When Ti3Co4Ag (P3m1) is calculated with EAM (force field), the lowest Γ-point phonon frequency excluding acoustic modes (imaginary reported as negative) is 40.39 cm⁻¹. When BaLaTi2S5 (P4/mmm) is calculated with DFT (PBEsol), the lowest Γ-point phonon frequency excluding acoustic modes (imaginary reported as negative) is 51.87 cm⁻¹. We ran MN12-SX on BaLaO6I (P312) (on the lattice of BaLuO6I) and found that its calculated direct band gap is 4.047 eV. When Ti$_6$O (titanium oxide) (P$\bar{3}$1m, No. 162) ((11$\bar{2}$0)-plane biaxial strain: -3.6%) is calculated with r2SCAN meta-GGA, the a-axis length is 5.009 Å, the lattice parameter c is 4.556 Å, the crystallographic density D$_x$ is 4.924 g/cm^3, the mean distance to the closest neighbouring atom is 2.058 Å, the smallest first-neighbour distance of oxygen is 2.038 Å and the maximum distance from O to its first-shell neighbors is 2.106 Å. In the lab, unstrained Ti6O (P-31m) shows a = 5.13, c = 4.74 Å (diffraction). We ran PET-OMat-S (machine-learned potential) on Y2Rh4In3 (P-3m1) (remark: without LO-TO splitting) and found that its highest-frequency Γ mode without LO–TO splitting is 187 cm⁻¹. We ran HSE06+D3 on SO$_2$ (Aea2, No. 41) (uniaxially strained by +1% along [010]) and found that its calculated E$_{gap}$ is 4.6 eV. When WGaP (tungsten gallium phosphide) (C2, No. 5) is calculated with MS2 (remark: doubtful: it includes the strain energy of another functional's geometry), the formation energy per atom is 0.0 eV atom⁻¹. We ran DFT-LDA on CoCN$_2$ (P6$_3$/mmc, No. 194) and found that its V/N is 8 Å3/atom. We ran HSE06+D3(BJ) on C$_8$H$_{10}$P$_2$ (P2$_1$/c, No. 14) (remark: doubtful) and found that its hole effective mass m$_h$* harmonically averaged over directions is 3.282 m_e. When MgGaAlS$_3$Se (P1, No. 1) is calculated with SOGGA, the V/N is 22 Å3/atom. We ran PET-MAD-S 1.6 (machine-learned potential) on InGa$_4$P$_2$Sb$_3$ (Imm2, No. 44) and found that its formation energy per atom is -0.3 eV atom⁻¹. We ran DFT (PBEsol) on NaFeHfTe$_4$ (sodium iron hafnium telluride) (Cm, No. 8) and found that its net spin moment is 0.1 μ_B/atom. We ran r2SCAN+rVV10 on lime (CaO) (uniaxially strained by -2.4% along [110]) and found that its ΔE vs. the undeformed cell is 5.342 meV/atom and its tension-positive uniaxial stress is -5.009 GPa. When Al$_2$CF$_2$ (R$\bar{3}$m, No. 166) is calculated with SevenNet-l3i5+D3(BJ) (machine-learned potential) (remark: doubtful: it relaxed to a cell whose proportions differ from the given one's by over 8%; without LO-TO splitting), the highest-frequency Γ mode without LO–TO splitting is 749 cm⁻¹. We ran r2SCAN+D3(BJ) on Ta$_3$MoSe$_6$Te$_2$ (Pmm2, No. 25) and found that its average DOS within approximately ±0.4 eV of the Fermi level is 0.568 states/eV per atom. When GeSi4C2 (R3m) is calculated with r2SCAN meta-GGA, the a-axis length is 3.382 Å, the lattice parameter c is 60.96 Å, the crystallographic density D$_x$ is 3.449 g/cm^3, the mean distance to the closest neighbouring atom is 1.989 Å, the smallest first-neighbour distance of germanium is 2.053 Å and the maximum distance from Ge to its first-shell neighbors is 2.424 Å. When CrV3P4 (Pm) (+1% biaxial strain in the (001) plane) is calculated with r2SCAN+rVV10, the average DOS within approximately ±0.2 eV of the Fermi level is 0.523 states/eV per atom. When the Zr-Ru compound Zr$_3$Ru (Pm$\bar{3}$n, No. 223) is calculated with TASK, the average DOS within approximately ±0.2 eV of the Fermi level is 1.207 states/eV per atom. We ran HLE17 on the Ti-Cu compound Ti$_2$Cu$_3$ (P4/nmm, No. 129) ((001)-plane biaxial strain: +1.2%) and found that its net spin moment is 0.2 μ_B/atom. We ran DFT (PBEsol) on pyrite IrO$_2$ and found that its average DOS within approximately ±0.4 eV of the Fermi level is 0.608 states/eV per atom, its G$_{VRH}$ is 153.8 GPa, its Hill-averaged Young's modulus is 399.1 GPa, its stiffness matrix element C11 is 499.7 GPa, its stiffness matrix element C12 is 241.7 GPa and its stiffness matrix element C44 is 173.1 GPa. When Fr$_2$AsOF$_5$ (I4mm, No. 107) is calculated with HISS, the calculated direct band gap is 6.201 eV. When C$_{23}$H$_{11}$F$_5$Se$_2$S$_2$ (P$\bar{1}$, No. 2) is calculated with rVV10, the G$_{VRH}$ is 4.90 GPa, the Hill-averaged Young's modulus is 13.01 GPa and the isotropic Poisson ratio (VRH) is 0.329. We ran r2SCAN+rVV10 on TiPt$_2$S$_3$Se$_3$ (P3m1, No. 156) ((0001)-plane biaxial strain: -1.6%) and found that its calculated E$_{gap}$ is 0.1 eV. We ran r2SCAN+rVV10 on TiZr$_2$S$_5$Se (Cm, No. 8) ((001)-plane biaxial strain: -2.25%) and found that its energy at which optical absorption first reaches 10 per micrometre is 1.441 eV, its reflectance at 589 nm is 39.85 %, its refractive index at 589 nm is 3.622, its optical constant k at λ = 589 nm is 1.651, its refractive index at 193 nm is 1.969 and its optical constant k at λ = 193 nm is 1.912. When Kr (P63/mmc) (at 0.5 GPa) is calculated with DFT-LDA, the hole effective mass m$_h$* harmonically averaged over directions is 1.358 m_e. We ran SevenNet-l3i5 (machine-learned potential) on ScBiS$_3$ (scandium bismuth sulfide) (P$\bar{1}$, No. 2) and found that its formation energy per atom is -1.1 eV atom⁻¹. We ran DFT-LDA on TiSi (titanium silicide) (Cmmm, No. 65) and found that its lowest Γ-point phonon frequency excluding acoustic modes (imaginary reported as negative) is 152.1 cm⁻¹. When Pd$_2$SnS$_6$ (palladium tin sulfide) (C2/m, No. 12) is calculated with TM (remark: doubtful: it includes the strain energy of another functional's geometry), the formation energy per atom is -0.4 eV atom⁻¹. When Hf$_2$TiSe$_6$ (hafnium titanium selenide) (C2/m, No. 12) is calculated with HSE06+D3, the calculated E$_{gap}$ is 0.7 eV. When the Nb-Rh compound NbRh$_2$ (P6$_3$/mmc, No. 194) is calculated with DFT (PBEsol), the V/N is 15 Å3/atom. When Ti12CO3N2 (Cmm2) is calculated with DFT (PBEsol), the V/N is 12 Å3/atom. When the Hf-Ti-Al compound Hf$_4$TiAl$_3$ (Fmmm, No. 69) ((001)-plane biaxial strain: +4.5%) is calculated with r2SCAN meta-GGA, the maximum distance from Ti to its first-shell neighbors is 3.217 Å and the relative change in the (001) interplanar spacing is -4.056 %.